Simulation summary

| Compound | Symmetry | Case | Functional | Remark | Result | observed |
|---|---|---|---|---|---|---|
| NbFePb2O6 | Pmm2 | FM | GGA-PBEsol | - | magnetization M 0.39 μB per atom | - |
| GeSi2C3 | P63mc | ε_biax = -0.8% in the (11-20) plane | GGA-PBE | - | hole effective mass (harmonic mean over directions) 0.599 mₑ; ΔE vs. the undeformed cell 2.266 meV atom⁻¹; average in-plane stress (tensile positive) -4.057 GPa | - |
| CeSrO3 | P3m1 | ε_biax = -2% in the (0001) plane | PBEsol+U | - | calculated bandgap energy 2.40 eV | - |
| zinc-blende NbN | - | - | LDA | doubtful: it includes the strain energy of another functional's geometry | total energy with respect to the NaCl-type structure 336.1 meV atom⁻¹ | - |
| PbSnS2 | P4mm | - | rev-vdW-DF2 | - | D_calc 6.364 g/cm3; ⟨dNN⟩ 2.778 angstrom; unit-cell parameter a 5.002 angstrom; c-axis lattice parameter 4.068 angstrom; ⟨dNN⟩ (Pb site, 4-fold coordination) 2.858 angstrom | PbSnS2 (teallite, Pnma): density = 6.36 g/cm³ |
| AlInO3 | R32 | - | GGA-PBEsol | - | lowest zone-centre optic mode frequency (negative when imaginary) 149.3 cm⁻¹; mean electronic dielectric constant ε∞ 4.128; n∞ (orientational average) 2.032; birefringence (ne − no) -0.077 | - |
| NbS2 | R-3m | - | r²SCAN+rVV10 | - | atomic volume 19.9 Å³/atom | - |
| SnSi6C7 | R3m | +1% biaxial strain in the (0001) plane | GFN1-xTB (tight binding) | - | CBM effective mass 0.73 mₑ | - |
| ordered MgS0.6Se0.4 | R3m | - | GGA-PBEsol | - | CBM effective mass 0.23 mₑ | - |
| ordered Ga0.5Al0.5Sb | P3m1 | uniaxial strain ∥ [11-20]: -1.5% | PBE0@PBE | - | calculated min. direct gap 1.567 eV | - |
| ScYLa2Be4O10 | P1 | uniaxial strain ∥ [001]: -3% | GGA-PBEsol | - | unit-cell parameter a 5.162 angstrom; lattice parameter b 5.202 angstrom; c-axis lattice parameter 7.017 angstrom; D_calc 5.364 g/cm3; ⟨dNN⟩ 1.753 angstrom; smallest first-neighbour distance of oxygen 1.583 angstrom | - |
| ordered Ge0.5Sn0.5O2 | Cmmm | - | HSE | - | calculated min. direct gap 2.779 eV | - |
| Ta3AlC2 | P63/mmc | - | GGA-PBE | - | unit-cell parameter a 3.101 angstrom; c-axis lattice parameter 19.28 angstrom; D_calc 12.28 g/cm3; ⟨dNN⟩ 2.310 angstrom | a = 3.09, c = 19.15 Å (MAX phase), density = 12.2 g/cm³ (theoretical density from lattice parameters) |
| Fe3HgC | Pm-3m | - | PET-OMat-S (machine-learned potential) | - | bulk modulus B 171 GPa | - |
| WMoS4 | P-6m2 | -1% uniaxial strain along [1-100] | PBE+D3(BJ) | - | ΔE vs. the undeformed cell 1.385 meV atom⁻¹; σ (uniaxial, tension positive) -2.394 GPa | - |
| In2Au | I4/mmm | - | SevenNet-0 (machine-learned potential) | - | atomic volume 23.4 Å³/atom | In2Au (Fm-3m): volume = 22.91 Å³/atom (diffraction) |
| Mo2NbTi | Imm2 | uniaxial strain ∥ [100]: +0.8% | PET-OMat-S (machine-learned potential) | - | ΔE vs. the undeformed cell 0.665 meV atom⁻¹; σ (uniaxial, tension positive) 1.634 GPa | - |
| ordered Ba0.75Sr0.25Zr0.5Hf0.5O3 | I4mm | - | GGA-PBEsol | - | D_calc 7.117 g/cm3; ⟨dNN⟩ 2.243 angstrom; unit-cell parameter a 5.878 angstrom; c-axis lattice parameter 16.62 angstrom; ⟨dNN⟩ (Hf site, 6-fold coordination) 2.075 angstrom | - |
| PtCuSn2 | P-3m1 | +1.6% biaxial strain in the (0001) plane | GGA-PBEsol | - | (0001) out-of-plane strain -1.205 % | - |
| cubic perovskite CsCaF3 | Pm-3m | +2% biaxial strain in the (001) plane | GGA-PBE | - | atomic volume 19.8 Å³/atom | - |
| ordered Si0.125Ge0.875 | P3m1 | - | PET-OMAD-S (machine-learned potential) | - | atomic volume 22.4 Å³/atom | - |
| Mn2CoCuSb2 | R3m | - | PET-OMat-S (machine-learned potential) | - | atomic volume 17.6 Å³/atom | - |
| ordered Hg0.5Zn0.5S0.5Se0.5 | P4/mmm | - | PET-OMat-S (machine-learned potential) | - | formation energy -0.16 eV/atom | - |
| SnHfSi2O8 | I-4m2 | - | LAK | - | CBM effective mass 0.45 mₑ | - |
| Ti2NbCN2 | P-3m1 | - | MACE-MPA-0 (machine-learned potential) | - | lowest zone-centre optic mode frequency (negative when imaginary) 120.2 cm⁻¹ | - |
| Sc3InN4 | P4/mmm | +2% uniaxial strain along [100], other dimensions held | LAK | - | calculated bandgap energy 0.88 eV | - |
| GaGdO3 | R-3c | - | GGA-PBE | - | magnetization M 1.40 μB per atom | - |
| Hf2PbBaO6 | P4/mmm | - | WC | - | calculated min. direct gap 3.569 eV | - |
| GaIn5N5Sb | P3m1 | - | RPBE | - | atomic volume 18.4 Å³/atom | - |
| SnCsBrCl2 | P4/mmm | - | GW (G0W0@LDA) | - | calculated bandgap energy 1.19 eV | SnCsBrCl2 (alloy, Pm-3m): band gap = 2.42 eV (diffuse reflectance) |
| InAgOSe | I212121 | - | GGA-PBE | - | atomic volume 21.7 Å³/atom | - |
| InScYN3 | P3m1 | ε_biax = +0.8% in the (10-10) plane | GGA-PBEsol | - | c-axis lattice parameter 8.013 angstrom; D_calc 6.283 g/cm3; ⟨dNN⟩ 2.301 angstrom; smallest first-neighbour distance of indium 2.318 angstrom; maximum first-shell In–neighbour separation r_max 2.379 angstrom; (10-10) out-of-plane strain -0.483 % | - |